{"formula": "CaCd₇O₈", "sg": "P3m1", "xc": "SevenNet-l3i5 (machine-learned potential)", "atomic volume [Å³/atom]": 17.2}
{"formula": "CoMg", "sg": "Pm3̄m", "xc": "MACE-MPA-0 (machine-learned potential)", "atomic volume [Å³/atom]": 14.2, "observed": "CoMg (Fd-3m): volume = 15.57 Å³/atom (diffraction)"}
{"formula": "Al₃PSb₂", "sg": "I4̄m2", "case": "+1% biaxial strain in the (110) plane", "xc": "PET-OMAD-S+D3(BJ) (machine-learned potential)", "atomic volume [Å³/atom]": 25.4}
{"formula": "Ga₅AsSb₄", "sg": "R3m", "xc": "LDA", "atomic volume [Å³/atom]": 26.7}
{"formula": "NaCuS", "sg": "P6₃/mmc", "xc": "PBEsol", "atomic volume [Å³/atom]": 17.5}
{"formula": "NaLa2TaO6", "sg": "P21/c", "case": "+1% uniaxial strain along [100]", "xc": "PET-MAD-S 1.6 (machine-learned potential)", "atomic volume [Å³/atom]": 13.8}
{"formula": "HgSc₄As₄Se", "sg": "R3m", "xc": "PBEsol", "atomic volume [Å³/atom]": 27.8}
{"formula": "YScIn2N4", "sg": "P4mm", "xc": "r²SCAN+D3(BJ)-ATM", "atomic volume [Å³/atom]": 12.8}
{"formula": "AgCuAsO₄", "sg": "I4̄", "xc": "SCAN0", "atomic volume [Å³/atom]": 13.8}
{"formula": "YScPdAg", "sg": "Amm2", "xc": "PET-OMat-S (machine-learned potential)", "atomic volume [Å³/atom]": 21.8}
{"formula": "CrPt2Pd", "sg": "P4/mmm", "xc": "HSE12", "atomic volume [Å³/atom]": 14.9}
{"formula": "EuC2", "sg": "I4/mmm", "case": "+2% biaxial strain in the (001) plane", "xc": "PET-OMat-S (machine-learned potential)", "atomic volume [Å³/atom]": 17.3, "observed": "unstrained EuC2 (C2/c): volume = 18.70 Å³/atom (298 K, diffraction)"}